{"compound": "TiMo8", "space_group": "I4/mmm, No. 139", "method": "r2SCAN", "lattice constant a [Å]": 9.453, "lattice constant c [Å]": 3.149, "density [g/cm³]": 9.623, "mean distance to the nearest neighbour [Å]": 2.710}
{"compound": "CaIrPb2", "space_group": "Cmcm, No. 63", "system": "(001) biaxial strain, ε = -2%", "method": "HSE06", "density of states within about 0.2 eV of the Fermi level [states/eV per atom]": 0.375, "energy relative to the unstrained cell [meV/atom]": 5.602, "mean in-plane stress, positive in tension [GPa]": -1.928}
{"compound": "Si2CN4", "space_group": "Aea2, No. 41", "method": "GFN1-xTB (tight binding)", "remark": "doubtful", "hole mass (harmonic mean over directions) [m_e]": 2.675}
{"compound": "Y2HfCu6", "space_group": "P6/mmm, No. 191", "method": "PET-OMat-S (machine-learned potential)", "volume [Å³ per atom]": 17.1}
{"compound": "Ge2Sn3ZnO6", "space_group": "P4mm, No. 99", "method": "r2SCAN", "hole mass (harmonic mean over directions) [m_e]": 1.311}
{"compound": "Zr2BiN", "space_group": "P6_3/mmc, No. 194", "method": "r2SCAN", "density of states within about 0.2 eV of the Fermi level [states/eV per atom]": 0.436}
{"compound": "Bi2FeAlO6", "space_group": "P4/mmm, No. 123", "method": "PBEsol", "net magnetic moment [μB per atom]": 0.13}
{"compound": "KClF6", "space_group": "R-3m, No. 166", "method": "WC", "remark": "doubtful: it includes the strain energy of another functional's geometry", "formation energy [eV per atom]": -1.28}
{"compound": "rutile TaO2", "space_group": "P42/mnm", "system": "-3.6% biaxial strain in the (110) plane", "method": "LDA", "density of states within about 0.2 eV of the Fermi level [states/eV per atom]": 0.335}
{"compound": "Mg2TeO5", "space_group": "C2/c, No. 15", "method": "MACE-MPA-0 (machine-learned potential)", "bulk modulus [GPa]": 127}
{"compound": "Ni3Al5", "space_group": "C2/m, No. 12", "method": "v2-sregTM", "density of states within about 0.2 eV of the Fermi level [states/eV per atom]": 0.317}
{"compound": "ZrTiO4", "space_group": "I41md", "system": "at 12 GPa", "method": "PBEsol", "remark": "without LO-TO splitting", "highest zone-center phonon frequency [cm⁻¹]": 848, "lab value": "ZrTiO4 (zirconium titanate, Zr/Ti disordered, Pbcn) at ambient pressure: highest zone-centre phonon 790 cm⁻¹ (powder, Raman spectroscopy)"}
{"compound": "MgZrO3", "space_group": "P4mm", "method": "rev-vdW-DF2", "mean electron effective mass [electron masses]": 0.44}
{"compound": "Sn4GeTe5", "space_group": "I4/mmm", "system": "-1.5% uniaxial strain along [001]", "method": "PET-OMAD-S (machine-learned potential)", "energy relative to the unstrained cell [meV/atom]": 2.699, "uniaxial stress, positive in tension [GPa]": -2.018}
{"compound": "Ti3Cr3CN5", "space_group": "P3m1, No. 156", "method": "AM05", "remark": "doubtful: it includes the strain energy of another functional's geometry", "formation energy [eV per atom]": -0.96}
{"compound": "Li2MnGeSe4", "space_group": "I-42m, No. 121", "system": "spin-parallel state", "method": "PBEsol", "largest spin moment on one atom [μB]": 4.057}
{"compound": "Sr2PtCoSi2", "space_group": "P-4m2, No. 115", "system": "(001) biaxial strain, ε = -1.6%", "method": "r2SCAN", "density of states within about 0.2 eV of the Fermi level [states/eV per atom]": 0.352, "energy relative to the unstrained cell [meV/atom]": 5.127, "mean in-plane stress, positive in tension [GPa]": -2.187}
{"compound": "ordered Hg0.2Zn0.8S0.4Se0.6", "space_group": "R3m, No. 160", "method": "r2SCAN", "volume [Å³ per atom]": 22.7}
{"compound": "Ta4ZnGaC2", "space_group": "P-6m2", "method": "mBEEF", "remark": "doubtful: it includes the strain energy of another functional's geometry", "formation energy [eV per atom]": -0.45}
{"compound": "VPb2", "space_group": "P6_222, No. 180", "method": "MACE-MPA-0 (machine-learned potential)", "remark": "not the ground state; doubtful: it relaxed to a cell whose proportions differ from the given one's by over 8%", "elastic constant C44 [GPa]": 9.80, "Poisson's ratio (Hill average)": 0.378, "longitudinal speed of sound in a polycrystal [km/s]": 2.319, "transverse speed of sound in a polycrystal [km/s]": 1.026, "elastic Debye temperature [K]": 118.4}
{"compound": "Y6Fe4AgAu", "space_group": "I4/mmm, No. 139", "method": "PBEsol", "net magnetic moment [μB per atom]": 0.38}
{"compound": "C10H12N2O8S2", "space_group": "P-1, No. 2", "system": "(001) biaxial strain, ε = +2%", "method": "HSE06+D3", "lattice constant a [Å]": 6.870, "lattice constant b [Å]": 7.182, "lattice constant c [Å]": 7.892, "density [g/cm³]": 1.639, "mean distance to the nearest neighbour [Å]": 1.180, "shortest distance from H to its first shell of neighbours [Å]": 1.039}
{"compound": "rhombohedral potassium niobium oxide", "space_group": "R3m, No. 160", "system": "(11-20) biaxial strain, ε = -4.5%", "method": "HSE06", "lattice constant c [Å]": 6.669, "density [g/cm³]": 4.899, "mean distance to the nearest neighbour [Å]": 2.020, "shortest distance from Nb to its first shell of neighbours [Å]": 1.863, "longest distance from Nb to its first shell of neighbours [Å]": 2.135, "strain normal to the (11-20) plane [%]": 3.186, "lab value": "unstrained KNbO3 (Amm2): density 4.59 g/cm³ (298 K)"}
{"compound": "Cs3K2AuBi2", "space_group": "R-3m, No. 166", "system": "[0001]–[11-20] shear strain: +3.6%", "method": "r2SCAN", "hole mass (harmonic mean over directions) [m_e]": 0.890, "energy relative to the unstrained cell [meV/atom]": 0.873, "shear stress [GPa]": 0.178}